[DFT-LDA] CuCsO2 in Cmcm: hole conductivity effective mass (directional harmonic mean) = 2.878 m_0
[DFT (PBEsol)] NiCo5 in P2/m, +1.5% equibiaxial strain in (001) (remark: doubtful): total energy per atom referenced to zero strain = 7.023 meV/atom
[PET-OMat-S (machine-learned potential)] CrNaSe2 in R-3m, strained +1.5% in shear between [0001] and [1-100]: frequency of the lowest Γ-point optical mode (negative values denote imaginary frequencies) = 110.0 cm-1
[PET-OMat-S (machine-learned potential)] BaGa2B2 in I4/mmm: compression modulus = 62 GPa
[DFT (PBE)] Ta2HfNiO8 in P2: average distance from the Ni site to its 6 nearest neighbors = 2.115 Å
[DFT-LDA] Zn2SnMgO4 in Cm, +4.5% strain applied along the [001] axis: total energy per atom referenced to zero strain = 5.530 meV/atom, uniaxial stress (+ tensile, − compressive) = 2.917 GPa
[r2SCAN meta-GGA] SnSi11 in C222, -0.8% equibiaxial strain in (001): mean atomic volume = 16.1 Å³ per atom
[DFT (PBEsol)] Mo3NbAs4 in Pm, +1% equibiaxial strain in (001), other strain components zero: D(E) averaged from about 0.2 eV below to about 0.2 eV above E_F = 0.588 states/eV per atom, total energy per atom referenced to zero strain = 3.492 meV/atom, average in-plane stress (tensile positive) = 3.394 GPa
[DFT (PBE)] Hf3Ti2N5 in R-3m, +1% uniaxial strain along [11-20]: D(E) averaged from about 0.2 eV below to about 0.2 eV above E_F = 0.405 states/eV per atom, total energy per atom referenced to zero strain = 1.297 meV/atom, uniaxial stress (+ tensile, − compressive) = 3.637 GPa
[DFT (PBEsol)] B27-TiB: first-shell B bond distance (max.) = 1.804 Å
[DFT-LDA] hexagonal WO3 in P6/mmm, at a pressure of 1.5 GPa: computed electronic band gap = 0.60 eV; vs lab value: WO3 (hexagonal, P6/mmm): band gap = 2.74 eV (nanostructure, UV-vis diffuse reflectance)
[DFT (PBEsol)] Hf3ZrN2 in Amm2, +1.2% uniaxial strain along [001]: D(E) averaged from about 0.2 eV below to about 0.2 eV above E_F = 0.438 states/eV per atom, total energy per atom referenced to zero strain = 2.116 meV/atom, uniaxial stress (+ tensile, − compressive) = 3.778 GPa